Computed values

GGA-PBEsol predicts that tetragonal SrCu₂O₂ (space group I4₁/amd, No. 141) (under uniaxial strain of -1.6% in the [110] direction) (remark: without LO-TO splitting) has an ω_max(Γ) of 609 cm^-1. DFT-LDA predicts that Ca2AuZn3 (space group R-3m) has a formation energy of -0.4 eV atom⁻¹. GGA-PBEsol gives cubic Na₂BiIO₆ (space group Fm-3m, No. 225) (remark: doubtful: two programs disagree under PBEsol) a calculated energy band gap of 1.1 eV. GGA-PBEsol gives tetragonal Ba₄Ca₃ScSb₄ (space group I-42m, No. 121) a ρ of 4.817 g/cc, an average distance from each atom to its closest neighbor of 3.256 Å, a cell parameter a of 6.865 Å, a c-axis lattice parameter of 17.58 Å, an average distance between Ca and its 8 nearest neighbours of 3.303 Å and an average distance between Sc and its 8 nearest neighbours of 3.247 Å. PET-OMat-S (machine-learned potential) predicts that rhombohedral PdPt₂Pb₂ (space group R-3m, No. 166) has a bulk modulus B of 99 GPa. vdW-DF3-opt2 predicts that TiNb2V2N5 (space group P3m1) has an average DOS within approximately ±0.2 eV of the Fermi level of 0.337 states/eV per atom. GGA-PBEsol predicts that CaCuGe (space group P-6m2) has a polarization-averaged intraband plasma energy of 5.055 eV, a basal-plane Drude plasma energy ħω_p of 3.898 eV, an intraband plasma frequency ωp (E ∥ c) of 6.803 eV, an orientation-averaged ρλ product of 15.57 10⁻¹⁶ Ω m², an ab-plane ρ × λ of 23.91 10⁻¹⁶ Ω m² and an out-of-plane (c-axis) ρλ product of 9.167 10⁻¹⁶ Ω m². HSE predicts that WCo (space group Pmma) has a formation energy of 0.5 eV atom⁻¹. r²SCAN predicts that Sr4Cd4SiGe3 (space group I4mm) (on the lattice of Ca4Cd4SiGe3) (remark: without LO-TO splitting) has an ω_max(Γ) of 253 cm^-1. rVV10 gives trigonal TiMoS₃Te (space group P3m1, No. 156) a formation energy of -0.9 eV atom⁻¹. r²SCAN gives D019 MoCo3 (space group P63/mmc) an average DOS within approximately ±0.2 eV of the Fermi level of 0.622 states/eV per atom, a spin polarization P close to the Fermi level of 21.84 % and a maximum spin magnetic moment on a single atom of 0.824 Bohr magnetons. HSEsol gives γ-iron disilicide (under biaxial strain of -1% in the (111) plane) a V/N of 12 Å3/atom. Measurements on unstrained FeSi2 (P4/mmm) find a volume of 12.47 Å³/atom (diffraction). GGA-PBEsol predicts that orthorhombic Ca₃CdO₄ (space group Cmmm, No. 65) has a formation energy of -2.6 eV atom⁻¹. GGA-PBEsol gives hcp nickel (under +4.5% shear between [1-100] and [11-20]) a lowest optical-branch frequency at the BZ center (negative for an imaginary mode) of 137.4 cm^-1. r²SCAN predicts that Be2Si2P3Sb (space group C2) (remark: without LO-TO splitting) has an ω_max(Γ) of 572 cm^-1. r2SCAN+D4 gives hexagonal Cu₆ZnAl (space group P-6m2, No. 187) a V/N of 12 Å3/atom. r2SCAN+SOC gives tetragonal Ti₂MoCu (space group P4/mmm, No. 123) a V/N of 15 Å3/atom. HSE predicts that hexagonal Ti₄C₂GeCd (space group P-6m2, No. 187) has a calculated energy band gap of 0.0 eV. vdW-DF3-opt2 predicts that Zr4In2BC (space group P-3m1) has an average DOS within approximately ±0.2 eV of the Fermi level of 0.490 states/eV per atom. r2SCAN+D3(BJ) gives trigonal Hg₃Se₂Te (space group P3m1, No. 156) a calculated energy band gap of 0.0 eV. GGA-PBEsol gives Ti4MoWAl6 (space group C2/m) (+1.6% uniaxial strain along [010], other dimensions held) a lowest optical-branch frequency at the BZ center (negative for an imaginary mode) of 116.9 cm^-1. PET-MAD-S 1.6 (machine-learned potential) predicts that tetragonal LiHg₂BSe₄ (space group I-4, No. 82) ((001) in-plane biaxial strain of +3%, no out-of-plane cell relaxation) has an elastic strain energy of 13.76 meV/atom and an average of the two in-plane principal stresses (tension taken as positive) of 2.976 GPa. revTPSS gives Si4Ge2SnC (space group Cm) (remark: doubtful: it includes the strain energy of another functional's geometry) a mixing energy relative to Si₂GeSn and Si₂GeC in the Cm structure of 138.7 meV/atom. rMGGAC predicts that cubic aluminum niobate (AlNbO₄) (space group F-43m, No. 216) has a calculated direct gap Eg,dir of 5.804 eV.